Cd<sub>4</sub>PbTe<sub>5</sub> in R-3m / r2SCAN+SOC (remark: doubtful: it includes the strain energy of another functional's geometry) / formation enthalpy -0.40 eV/atom
ordered Ge<sub>1.5</sub>Si<sub>0.5</sub>C<sub>3</sub> in R3m / rev-vdW-DF2 / formation enthalpy 0.78 eV/atom
Ni<sub>4</sub>Ge in P-1 / PET-OMat-S (machine-learned potential) / formation enthalpy -0.17 eV/atom
Ni5Cu3 in Cmmm / SevenNet-0 (machine-learned potential) / formation enthalpy 0.03 eV/atom
Cd<sub>3</sub>Se<sub>2</sub>Te in P2/m / r²SCAN / formation enthalpy -0.54 eV/atom
BaPdSe2O6 in C2/c / HSE06 / formation enthalpy -1.37 eV/atom
ordered PdTe<sub>0.5</sub>Se<sub>1.5</sub> in Pc / vdW-DF2 (remark: doubtful: it includes the strain energy of another functional's geometry) / formation enthalpy -0.05 eV/atom
CuZnS2O8 in C2/m / SevenNet-l3i5 (machine-learned potential) / formation enthalpy -1.21 eV/atom
NaCl-type tin monotelluride / PET-MAD-S 1.6 (machine-learned potential) / formation enthalpy -0.28 eV/atom [lab value: formation enthalpy -60.67 kJ/mol, or -0.3144 eV/atom (298 K, mass spectrometry of the vapour)]
TaIr2Co in Amm2 / PBEsol / formation enthalpy -0.53 eV/atom
Cs4RbKAs2 in P-62m / HSE06 / formation enthalpy -0.32 eV/atom
AgGa4AlSe8 in P-42m / PBEsol+D3(BJ) (remark: doubtful: it includes the strain energy of another functional's geometry) / formation enthalpy -0.49 eV/atom
YSc2In2N5 in R3m / PBEsol / formation enthalpy -1.13 eV/atom
GaBAs<sub>2</sub> in P-4m2 / r²SCAN / formation enthalpy -0.09 eV/atom
Ta<sub>3</sub>Co<sub>7</sub>MoAl in P3m1 / PET-OMat-S (machine-learned potential) / formation enthalpy -0.22 eV/atom
EuCa<sub>6</sub> in R-3 / r²SCAN / formation enthalpy 0.01 eV/atom
IrNiAg<sub>3</sub>Pt<sub>2</sub> in Cm / LDA (remark: doubtful: it includes the strain energy of another functional's geometry) / formation enthalpy 0.26 eV/atom
AgBa<sub>2</sub>Fe<sub>2</sub>N<sub>3</sub> in Cc / PBEsol / formation enthalpy -0.49 eV/atom
BaCaPd<sub>2</sub>Si<sub>2</sub> in P4mm / PBEsol / formation enthalpy -0.68 eV/atom
niobium(IV) selenide (NbSe<sub>2</sub>) in Pa-3 / HSE06+D3(BJ) (remark: doubtful: it includes the strain energy of another functional's geometry) / formation enthalpy -0.47 eV/atom
FePt3Ni8 in P2/m / BEEF-vdW (remark: doubtful: it includes the strain energy of another functional's geometry) / formation enthalpy -0.07 eV/atom
W<sub>4</sub>Ru<sub>5</sub>Ag in C2/m / PET-MAD-S 1.6 (machine-learned potential) / formation enthalpy 0.21 eV/atom
plutonium antimonide (PuSb) in P6<sub>3</sub>/mmc / MACE-MPA-0 (machine-learned potential) / formation enthalpy -0.60 eV/atom [lab value: PuSb (Fm-3m): formation enthalpy -0.77732 eV/atom (298 K)]
Lu<sub>3</sub>Sc<sub>3</sub>Al<sub>2</sub>N in Fmm2 / PBEsol / formation enthalpy -0.66 eV/atom